Computed values

When BaSrNiAsO6 (P4/nmm) is calculated with PET-OMat-S (machine-learned potential), the Voigt–Reuss–Hill shear modulus is 65.54 GPa, the polycrystalline Young's modulus (Hill) is 166.0 GPa, the highest Γ-point phonon frequency of the simulation cell is 666.8 cm-1 and the configurational energy (F-43m ordering taken as zero) is -9.044 meV per atom. We ran MACE-MPA-0 (machine-learned potential) on BiTaO2Se2 (Cmmm) and found that its Voigt–Reuss–Hill shear modulus is 19.16 GPa and its polycrystalline Young's modulus (Hill) is 53.60 GPa. When cubic perovskite CsCaF3 (Pm-3m) is calculated with DFT (PBEsol), the Voigt–Reuss–Hill shear modulus is 29.46 GPa, the polycrystalline Young's modulus (Hill) is 74.77 GPa, the stiffness matrix element C11 is 109.0 GPa, the stiffness matrix element C12 is 26.47 GPa and the stiffness matrix element C44 is 23.45 GPa. As measured, it has a shear modulus of 30.6 GPa (Voigt average of measured elastic constants), a C11 of 102 GPa, a C12 of 25.3 GPa and a C44 of 25.5 GPa. We ran PET-OMat-S (machine-learned potential) on Zr2MoHfSi4 (Pm) and found that its Voigt–Reuss–Hill shear modulus is 91.38 GPa, its polycrystalline Young's modulus (Hill) is 228.8 GPa, its Poisson's ratio (Voigt–Reuss–Hill average) is 0.252, its speed of sound (longitudinal, polycrystalline) is 6.227 km s⁻¹, its aggregate shear-wave velocity VS is 3.587 km s⁻¹ and its Debye characteristic temperature from elastic data is 464.5 K. We ran r2SCAN meta-GGA on B1 indium(III) nitride and found that its Voigt–Reuss–Hill shear modulus is 109.3 GPa, its polycrystalline Young's modulus (Hill) is 274.2 GPa, its stiffness matrix element C11 is 293.2 GPa, its stiffness matrix element C12 is 132.1 GPa and its stiffness matrix element C44 is 134.1 GPa. When Na2TaNbO6 (P4/mmm) is calculated with MACE-MPA-0 (machine-learned potential), the Voigt–Reuss–Hill shear modulus is 99.60 GPa, the polycrystalline Young's modulus (Hill) is 252.8 GPa, the stiffness matrix element C11 is 392.0 GPa, the stiffness matrix element C12 is 77.93 GPa, the stiffness matrix element C13 is 77.12 GPa and the stiffness matrix element C33 is 395.4 GPa. When Pb2ZrNbO6 (P4mm) is calculated with MACE-MPA-0 (machine-learned potential), the Voigt–Reuss–Hill shear modulus is 35.08 GPa, the polycrystalline Young's modulus (Hill) is 95.74 GPa, the stiffness matrix element C11 is 197.7 GPa, the stiffness matrix element C12 is 74.82 GPa, the stiffness matrix element C13 is 86.61 GPa and the stiffness matrix element C33 is 168.8 GPa. We ran MACE-MPA-0 (machine-learned potential) on tetragonal In1 Pb1 Te2 (P4/mmm) and found that its Voigt–Reuss–Hill shear modulus is 16.75 GPa, its polycrystalline Young's modulus (Hill) is 43.49 GPa, its stiffness matrix element C11 is 58.03 GPa, its stiffness matrix element C12 is 34.37 GPa, its stiffness matrix element C13 is 17.10 GPa and its stiffness matrix element C33 is 70.37 GPa. We ran CHGNet 0.3.0 (machine-learned potential) on orthorhombic O8 Ru1 V3 (Cmmm) (remark: doubtful: it relaxed to a cell whose proportions differ from the given one's by over 8%) and found that its Voigt–Reuss–Hill shear modulus is 54.44 GPa, its polycrystalline Young's modulus (Hill) is 148.8 GPa, its Poisson's ratio (Voigt–Reuss–Hill average) is 0.366, its speed of sound (longitudinal, polycrystalline) is 7.156 km s⁻¹, its aggregate shear-wave velocity VS is 3.288 km s⁻¹ and its Debye characteristic temperature from elastic data is 503.8 K. We ran CHGNet 0.3.0 (machine-learned potential) on tetragonal Ba1 O2 S1 Sn1 (P4/mmm) and found that its Voigt–Reuss–Hill shear modulus is 36.83 GPa, its polycrystalline Young's modulus (Hill) is 98.86 GPa, its stiffness matrix element C11 is 215.3 GPa, its stiffness matrix element C12 is 101.4 GPa, its stiffness matrix element C13 is 54.72 GPa and its stiffness matrix element C33 is 132.9 GPa. We ran PET-MAD-S 1.6 (machine-learned potential) on monoclinic ordered Ta0.5Nb0.5Al2 (P2) and found that its Voigt–Reuss–Hill shear modulus is 30.58 GPa and its polycrystalline Young's modulus (Hill) is 84.55 GPa. When monoclinic ordered Hf0.5Ti0.5VSi2 (Pm) is calculated with PET-OMat-S (machine-learned potential), the Voigt–Reuss–Hill shear modulus is 89.25 GPa and the polycrystalline Young's modulus (Hill) is 225.1 GPa. When cubic Mn1 Sn3 Te4 (Pm-3m) is calculated with DFT (PBE) (remark: not the ground state), the Voigt–Reuss–Hill shear modulus is 26.29 GPa, the polycrystalline Young's modulus (Hill) is 65.55 GPa, the stiffness matrix element C11 is 114.1 GPa, the stiffness matrix element C12 is 7.68 GPa, the stiffness matrix element C44 is 15.70 GPa and the largest on-site spin moment is 4.581 μB. When Mg2GeSiO6 (R3) is calculated with MACE-MPA-0 (machine-learned potential), the Voigt–Reuss–Hill shear modulus is 105.6 GPa, the polycrystalline Young's modulus (Hill) is 263.9 GPa, the stiffness matrix element C11 is 372.1 GPa, the stiffness matrix element C12 is 131.6 GPa, the stiffness matrix element C13 is 70.50 GPa and the stiffness matrix element C33 is 309.7 GPa. We ran MACE-MPA-0 (machine-learned potential) on rhombohedral Ba1 Sn1 Te2 (R-3m) and found that its Voigt–Reuss–Hill shear modulus is 18.79 GPa, its polycrystalline Young's modulus (Hill) is 47.47 GPa, its stiffness matrix element C11 is 56.84 GPa, its stiffness matrix element C12 is 16.98 GPa, its stiffness matrix element C13 is 25.05 GPa and its stiffness matrix element C33 is 53.04 GPa. We ran PET-OMat-S (machine-learned potential) on tetragonal C3 N4 Ti7 (I4mm) and found that its Voigt–Reuss–Hill shear modulus is 173.4 GPa, its polycrystalline Young's modulus (Hill) is 424.3 GPa, its stiffness matrix element C11 is 477.0 GPa, its stiffness matrix element C12 is 160.6 GPa, its stiffness matrix element C13 is 128.5 GPa and its stiffness matrix element C33 is 513.4 GPa.